When FeBiO₄ (Cmmm) is calculated with DFT-HSE06, the net spin moment is 0.83 μB/atom.
When Co₄NiPt₄Cu (Cm) is calculated with DFT-r2SCAN, the net spin moment is 1.01 μB/atom.
When Fe₉Al₂Ga (Immm) is calculated with DFT-PBEsol, the net spin moment is 1.45 μB/atom.
When the (100) surface of Cd4FeOSe4 (I-4) (13.6 Å film) is calculated with DFT-r2SCAN, the net spin moment is 0.40 μB/atom.
We ran DFT-r2SCAN on the (110) surface of TaRuCoGa (F4̄3m) (film 8.5 angstroms in thickness) and found that its net spin moment is 0.23 μB/atom.
We ran DFT-PBEsol on Mn₄FeNi₅ (P2/m) and found that its net spin moment is 0.52 μB/atom.
We ran DFT-r2SCAN on a (110) film of LaSb (about 15 Å thick, with Gd for the outermost La) and found that its net spin moment is 1.55 μB/atom.
We ran PBEsol+U+SOC on Gd2AgZn (P4/mmm) and found that its net spin moment is 3.71 μB/atom.
When Fe12Si3Ge (Pm-3m) is calculated with DFT-PBEsol, the net spin moment is 1.21 μB/atom.
When Nb2VS6 (Cm) is calculated with rVV10, the net spin moment is 0.27 μB/atom.
When the (110) surface of Co₄Ga₃Ge (P4/mmm) (film 4.0 angstroms in thickness) is calculated with DFT-HSE06, the net spin moment is 0.83 μB/atom.
We ran HISS on the (0001) surface of CmCl₃ (P6₃/m) (film 8.2 angstroms in thickness) and found that its net spin moment is 1.75 μB/atom.
We ran r²SCAN+rVV10 on the (100) surface of BaTiNiAs2 (I-4m2) (6.0 Å film) and found that its net spin moment is 0.19 μB/atom.
When FePd2Ni6 (C2/m) is calculated with vdW-DF-cx, the net spin moment is 0.82 μB/atom.
When the (001) surface of Co₈Au (I4/mmm) (film 7.1 angstroms in thickness) is calculated with DFT-HSE06 (remark: doubtful: the cells may be in different spin or electronic states, so their differences needn't come from the stated change), the net spin moment is 1.69 μB/atom.
When the (001) surface of Pt₄NiCu₄ (I4/mmm) (film 3.7 angstroms in thickness) is calculated with DFT-r2SCAN, the net spin moment is 0.25 μB/atom.
When the (100) surface of RbGdTe₄ (P4/nbm) (film 10.1 angstroms in thickness) is calculated with DFT-PBEsol, the net spin moment is 1.17 μB/atom.
When IrCo₄Pt (P3̄m1) is calculated with DFT-PBEsol, the net spin moment is 1.19 μB/atom.
When the (001) surface of scheelite GdVO₄ (film 8.5 angstroms in thickness) is calculated with DFT-PBEsol, the net spin moment is 1.17 μB/atom.
We ran WC on the (101̄0) surface of Fe₃In (P6₃/mmc) (film 9.3 angstroms in thickness) and found that its net spin moment is 1.77 μB/atom.
We ran DFT-r2SCAN on CoPd (P-6m2) and found that its net spin moment is 1.13 μB/atom. When CoPd (alloy, Fm-3m) is measured, the saturation moment per atom is 1.165 μB (magnetic induction).
We ran rVV10 on a free-standing 2D crystal of MnPdO₄ (C2/m) (2-layer stack) (remark: not the ground state) and found that its net spin moment is 0.50 μB/atom.
When the (110) surface of IrCoCuAl (F4̄3m) (film 4.1 angstroms in thickness) is calculated with DFT-HSE06, the net spin moment is 0.52 μB/atom.
We ran DFT-HSE06 on the (110) surface of IrNiO4 (I41md) (8.8 Å film) and found that its net spin moment is 0.17 μB/atom.
When the (101̄0) surface of LiTl₂TiCl₆ (R3̄) (film 4.0 angstroms in thickness) is calculated with DFT-HSE06, the net spin moment is 0.10 μB/atom.
We ran HSEsol on the (010) surface of Ag₂Cu₂TeO₆ (C2/m) (film 8.8 angstroms in thickness) (remark: not the ground state) and found that its net spin moment is 0.18 μB/atom.
When the (010) surface of IrIn₂BiO₈ (Cmmm) (film 10.4 angstroms in thickness) is calculated with mBEEF (remark: not the ground state), the net spin moment is 0.16 μB/atom.
We ran DFT-PBEsol on MnFe₄PtNi₂ (Cm) and found that its net spin moment is 1.92 μB/atom.
We ran DFT-PBEsol on the (100) surface of SrCo₂Ga₂ (I4/mmm) (film 6.2 angstroms in thickness) and found that its net spin moment is 0.31 μB/atom.
We ran DFT-PBEsol on the (010) surface of GdSi (Pnma) (film 7.7 angstroms in thickness) and found that its net spin moment is 3.67 μB/atom.
When the (101) surface of Co2Pt3Cu (P4/mmm) (7.8 Å film) is calculated with AM05, the net spin moment is 0.81 μB/atom.
When the (110) surface of MnRhPtAl (F4̄3m) (film 6.4 angstroms in thickness) is calculated with DFT-r2SCAN, the net spin moment is 1.19 μB/atom.